Calculated properties

vdW-DF2 predicts that MnFeIr2Co2In2 in P-4m2 (P-4m2 atomic arrangement with 100% mixed pairs) has a density of states within about 0.4 eV of the Fermi level of 0.540 states/eV per atom, a spin polarisation near the Fermi level of 14.08 % and a largest spin moment on one atom of 3.284 μB.

r2SCAN+D3(BJ) predicts that C28H26N4S4 in P-1 (pressurized to 4.5 GPa) has a volume of 8.3 Å³ per atom. In experiments on C28H26N4S4 (P-1) at ambient pressure, the volume is 10.55 Å³/atom (133 K, diffraction).

r2SCAN predicts that VW8 in I4/mmm (shear strain of +5.4% between the [100] and [001] directions) has a density of states within about 0.2 eV of the Fermi level of 0.372 states/eV per atom, an energy relative to the unstrained cell of 19.39 meV/atom and a shear stress of 7.394 GPa.

HSE06+D3 gives C2H6Hg in P2_1/c (pressurized to 2 GPa) a calculated band gap of 4.92 eV.

PBEsol predicts that Eu2CuH6 in P-3m1 has an elastic constant C13 of 36.49 GPa, an elastic constant C33 of 129.8 GPa, an elastic constant C44 of 52.48 GPa, a largest spin moment on one atom of 6.513 μB, a Poisson's ratio (Hill average) of 0.235 and a longitudinal speed of sound in a polycrystal of 4.364 km/s.

PBEsol predicts that CuPtCo2O4 in P2/c (pressurized to 2 GPa) has a volume of 9.8 Å³ per atom.

rVV10 gives MgPd5Sn in P4/mmm a volume of 17.7 Å³ per atom.

r2SCAN gives CdMgZn3O5 in P1 ([010] axis strained uniaxially by -2.4%) an energy relative to the unstrained cell of 2.323 meV/atom and a uniaxial stress, positive in tension of -2.221 GPa.

MACE-MPA-0 (machine-learned potential) gives NaCl-type lanthanum nitride a bulk modulus of 124 GPa. In the lab, it shows a bulk modulus of 135.5 GPa (powder, high-pressure XRD).

BLYP gives ScMn2B6 in Immm a magnetic moment of 0.14 μB per atom.

r2SCAN predicts that MgHfZnCd in Pmmm has a volume of 19.0 Å³ per atom.

HSEsol+SOC gives krypton difluoride in P4_2/mnm (pressurized to 4 GPa) (remark: doubtful: it includes the strain energy of another functional's geometry) an enthalpy relative to the I4/mmm structure of 34.73 meV/atom.